Computed values

Nb4InC3 (P6_3/mmc), zinc-on-indium substitution (Zn_In), 25% Zn doping by DFT-PBE => density of states within about 0.4 eV of the Fermi energy 0.283 states/eV per atom
antifluorite Li2O by DFT-PBEsol => modulus of rigidity (Hill average) 71.49 GPa, VRH Young's modulus 167.3 GPa, elastic tensor component C11 209.4 GPa, elastic tensor component C12 22.06 GPa, elastic tensor component C44 59.61 GPa, polycrystalline Poisson's ratio ν (Hill average) 0.170 [expt.: Young's modulus 140 GPa (ceramic), C11 202 GPa (300 K, inelastic neutron scattering), C12 25 GPa, C44 59 GPa (300 K, inelastic neutron scattering)]
TaHf5CN5 (P3m1), tungsten-on-tantalum substitution (W_Ta), substituted fraction x = 1/4 by r2SCAN+rVV10 (remark: doubtful: the cells may differ in a second way, such as a distortion that only some of them made, so their differences needn't come from the stated change) => density of states within about 0.4 eV of the Fermi energy 0.229 states/eV per atom
ZnO, (10-10) slab, film thickness 8.5 Å by DFT-PBE => E_surf 0.84 J/m^2
skutterudite EuRu4P12 by DFT (LDA) (remark: doubtful) => density of states within about 0.4 eV of the Fermi energy 0.362 states/eV per atom, spin polarization near the Fermi level 45.71 %
ordered HfS1.5Se0.5 (Cm) by PBEsol+D3(BJ) => E_form -1.61 eV/atom
SiO2 (Cc), (010) slab, film thickness 4.4 Å by DFT-PBEsol => E_vac − E_VBM 8.51 eV [expt.: SiO2 (amorphous): ionisation energy 9.4 eV]
Ti2PtNiSi2 (P2_1/m), (010) slab, film thickness 5.6 Å by DFT-PBEsol => density of states within about 0.2 eV of the Fermi energy 1.011 states/eV per atom
Al3Ga2Sb5 (C2) by DFT-PBEsol => E_form -0.11 eV/atom
Li2MgTl (Fm-3m) by optB86b-vdW (remark: doubtful: it includes the strain energy of another functional's geometry) => E_form -0.20 eV/atom
PtCu2 (P-3m1), (11-20) slab, film thickness 4.0 Å by SevenNet-l3i5 (machine-learned potential) => E_surf 1.98 J/m^2
ordered PbS0.5Se0.5 (Pm), arsenic-on-selenium substitution (As_Se), 25% As doping by SCAN (remark: doubtful: the moment doesn't fit the electron count, so bands are partly filled on this k-mesh) => M_tot per cell 0.610 Bohr magnetons, max. atomic spin moment ms 0.121 Bohr magnetons
ZrMoS4 (P-6m2) by DFT (LDA) => density of states within about 0.4 eV of the Fermi energy 0.198 states/eV per atom
HfO2 (Pca2_1), (100) slab, film thickness 5.2 Å by DFT-r2SCAN => E_vac − E_VBM 7.72 eV
rock-salt HfC (Fm-3m), (110) surface, 4.9 Å film by DFT-PBEsol => E_vac − EF 3.72 eV [expt.: HfC (Fm-3m): work function 4 eV]
Cs3Cd2PbF9 (P-3m1) by HSE06@PBE => theoretical VBM–CBM gap 4.70 eV
LaPd2As2 (I4/mmm), (100) surface, 6.4 Å film by r2SCAN+SOC (remark: doubtful) => density of states within about 0.2 eV of the Fermi energy 0.434 states/eV per atom
CsCl-type RbBr (Pm-3m) by DFT-PBEsol => cell volume per atom 34.1 Å3/atom [expt.: RbBr (Fm-3m): volume 40.65 Å³/atom (diffraction)]
MgSnAs2 (R3m) by PET-OMAD-S (machine-learned potential) => cell volume per atom 27.6 Å3/atom
Cd6SSe5 (P3m1), tellurium-on-selenium substitution (Te_Se) (site 3 of 5), substituted fraction x = 1/15 by r2SCAN+rVV10 (remark: doubtful: it includes the strain energy of another functional's geometry) => substitutional energy 0.53 eV
Ba3Zn3As2TeO14 (P321) by HSE06@PBE => theoretical VBM–CBM gap 4.16 eV
c-BN, (110) slab, film thickness 5.1 Å by DFT-PBEsol => theoretical VBM–CBM gap 2.46 eV [expt.: bulk BN (cubic, F-43m): band gap 6.17 eV (single crystal, indirect, estimated from luminescence, cathodoluminescence)]
Cs2NaAlCl6 (Fm-3m) by DFT (LDA) => theoretical largest spacing between adjacent energy levels near the Fermi level 3.911 eV, theoretical ε(lowest unoccupied) − ε(highest occupied) 3.911 eV
ordered In0.5Ga0.5S, neutral indium-site vacancy (V_In) in a sheet, 36-atom supercell, referenced to the pure elements by MACE-MPA-0 (machine-learned potential) => defect formation energy 2.47 eV